DFT results

DFT-PBEsol predicts that Nb2Cu in P21/m (remark: without LO-TO splitting) has a highest zone-center phonon of 235 cm⁻¹.
MACE-MPA-0+D3(BJ) (machine-learned potential) gives solid hydrogen peroxide (HO) in P4_12_12 (under an applied pressure of 8 GPa) (remark: without LO-TO splitting) a highest zone-center phonon of 2962 cm⁻¹.
DFT-r2SCAN predicts that NiInCu2 in I-4m2 (remark: without LO-TO splitting) has a highest zone-center phonon of 229 cm⁻¹.
PET-OMat-S (machine-learned potential) gives B5N2P2As in I-4m2 (under an applied pressure of 2.5 GPa) (remark: without LO-TO splitting) a highest zone-center phonon of 920 cm⁻¹.
DFT-r2SCAN predicts that Y6LuScO2 in Fm-3m (remark: without LO-TO splitting) has a highest zone-center phonon of 291 cm⁻¹.
DFT-PBEsol predicts that cubic BAs in F-43m (+5.4% shear strain between [110] and [001]) (remark: without LO-TO splitting) has a highest zone-center phonon of 715 cm⁻¹. In the lab, unstrained BAs (zinc blende, F-43m) shows a highest zone-centre phonon of 697.7 cm⁻¹ (single crystal, Raman spectroscopy).
DFT-r2SCAN gives Ga5Al2As4Sb3 in R3m (-1% biaxial strain in the (10-10) plane) (remark: without LO-TO splitting) a highest zone-center phonon of 379 cm⁻¹.
DFT-r2SCAN predicts that HfZrNi4B4 in Cmmm (remark: without LO-TO splitting) has a highest zone-center phonon of 691 cm⁻¹.
DFT-r2SCAN predicts that RbPBr6 in C2/m (remark: without LO-TO splitting) has a highest zone-center phonon of 351 cm⁻¹.
DFT-HSE06 predicts that RhNi2Zn3 in P4/mmm (remark: without LO-TO splitting) has a highest zone-center phonon of 234 cm⁻¹.
DFT-PBEsol predicts that InGa5ScSb7 in R3m (remark: without LO-TO splitting) has a highest zone-center phonon of 247 cm⁻¹.
DFT-r2SCAN gives CoNi3Cu2Sn2 in Fmmm (under an applied pressure of 3 GPa) (remark: without LO-TO splitting) a highest zone-center phonon of 277 cm⁻¹.
DFT-PBEsol gives Na2TlInBr4 in P2/m (+3% strain along [100], no Poisson relaxation) (remark: without LO-TO splitting) a highest zone-center phonon of 143 cm⁻¹.
PET-OMat-S (machine-learned potential) gives Ca2PtAu in Amm2 (remark: without LO-TO splitting) a highest zone-center phonon of 203 cm⁻¹.
HISS predicts that CV2 in P-3m1 (under uniaxial strain of -2.4% in the [11-20] direction) (remark: without LO-TO splitting) has a highest zone-center phonon of 751 cm⁻¹.
DFT-PBEsol predicts that hcp Ru in P63/mmc (-3% uniaxial strain along [11-20]) (remark: without LO-TO splitting) has a highest zone-center phonon of 262 cm⁻¹.
DFT-PBEsol predicts that RuPt2Zn in P4/mmm (remark: without LO-TO splitting) has a highest zone-center phonon of 217 cm⁻¹.
Stillinger-Weber (force field) predicts that Cd3Hg2Zn3S8 in P3m1 (remark: without LO-TO splitting) has a highest zone-center phonon of 445 cm⁻¹.
DFT-r2SCAN predicts that FeNi2Te4 in C2/m (+3% biaxial strain in the (001) plane, other dimensions held) (remark: without LO-TO splitting) has a highest zone-center phonon of 200 cm⁻¹.
DFT-r2SCAN predicts that In4P3As in P3m1 (remark: without LO-TO splitting) has a highest zone-center phonon of 332 cm⁻¹.
PET-OMat-S (machine-learned potential) gives ScSnN in P-6m2 (remark: without LO-TO splitting) a highest zone-center phonon of 467 cm⁻¹.
MACE-MPA-0 (machine-learned potential) gives LiHg2BSe4 in I-4 (remark: without LO-TO splitting) a highest zone-center phonon of 500 cm⁻¹.
DFT-PBEsol gives TaNb3Ni2 in Amm2 (biaxially strained by -1.6% in the (100) plane) (remark: without LO-TO splitting) a highest zone-center phonon of 263 cm⁻¹.
r2SCAN+rVV10 predicts that WNbS2Se2 in R3m (remark: without LO-TO splitting) has a highest zone-center phonon of 409 cm⁻¹.